ZrNi5 (C2/m) by DFT-r2SCAN -> ΔEf -0.21 eV per atom; vs experiment: ZrNi5 (F-43m): formation enthalpy = -210 kJ/mol
BaGeIrO₆ (P312) by TM -> ΔEf -1.61 eV per atom
CrFe3 (Pm-3n) by MS-B86bl (remark: doubtful) -> ΔEf 0.05 eV per atom
CdHLiSe (R-3m) by r²SCAN+rVV10 (remark: doubtful: it includes the strain energy of another functional's geometry) -> ΔEf -0.54 eV per atom
palladium telluride (PdTe) (Fm-3m) by DFT (LDA) -> ΔEf -0.30 eV per atom; vs experiment: PdTe (kotulskite, P63/mmc): formation enthalpy = -37.7 kJ/mol (298.15 K)
Fe-Co compound Fe₃Co₂ (C2/c) by DFT-PBEsol -> ΔEf 0.05 eV per atom
C₂Hf₃S₂Sc (P3m1) by DFT-PBEsol -> ΔEf -1.46 eV per atom
SSeSn₆Te₄ (Cm) by DFT-HSE06 -> ΔEf -0.30 eV per atom
O₅Sb₂ (Pbam) by WC (remark: doubtful: it includes the strain energy of another functional's geometry) -> ΔEf -1.25 eV per atom; vs experiment: O5Sb2 (C2/c): formation enthalpy = -963 kJ/mol
Au-Ga-Bi compound Au₆GaBi (Pmm2) by DFT-PBEsol -> ΔEf -0.02 eV per atom
Ge₂O₆SnZr (Pm) by MACE-MPA-0 (machine-learned potential) -> ΔEf -2.01 eV per atom
Y-Hf-Zr-Rh compound Y₂HfZrRh₁₂ (I4/mmm) by PET-OMat-S (machine-learned potential) -> ΔEf -0.59 eV per atom
GePd₂SiV₂ (Pmc2₁) by PET-OMat-S (machine-learned potential) -> ΔEf -0.42 eV per atom
Pu-Ga-Sn compound PuGaSn (P6/mmm) by DFT-r2SCAN (remark: doubtful: it includes the strain energy of another functional's geometry) -> ΔEf -0.38 eV per atom
Hf₃Se₇Te₃Ti₂ (P3m1) by vdW-DF2 (remark: doubtful: it includes the strain energy of another functional's geometry) -> ΔEf -1.03 eV per atom
Na-Au-Zn compound NaAu₅Zn (I-4m2) by r²SCAN+rVV10 (remark: doubtful: it includes the strain energy of another functional's geometry) -> ΔEf -0.22 eV per atom
barium calcium mercury phosphide (BaCaHgP₂) (Cmc2₁) by PET-OMat-S (machine-learned potential) -> ΔEf -0.85 eV per atom
Pd7Ge3Si (P-6m2) by DFT-HSE06 -> ΔEf -0.54 eV per atom
AgRa2ReO6 (Fm-3m) by revTPSS -> ΔEf -1.89 eV per atom
Ti-Pd-Cu compound Ti₂Pd₅Cu (I4/mmm) by GAM -> ΔEf -0.38 eV per atom
titanium copper nickel boride (Ti₂Cu₄Ni₂B) (I4/mmm) by BEEF-vdW -> ΔEf 0.01 eV per atom
potassium copper carbide (KCuC₂) (P4/mmm) by RPA@r²SCAN -> ΔEf 0.18 eV per atom
lanthanum lutetium antimonide (La₅Lu₃Sb₈) (R-3m) by DFT-PBEsol -> ΔEf -1.15 eV per atom
Ag-Cu-Ru compound AgCu₂Ru₅ (Cm) by DFT-r2SCAN -> ΔEf 0.32 eV per atom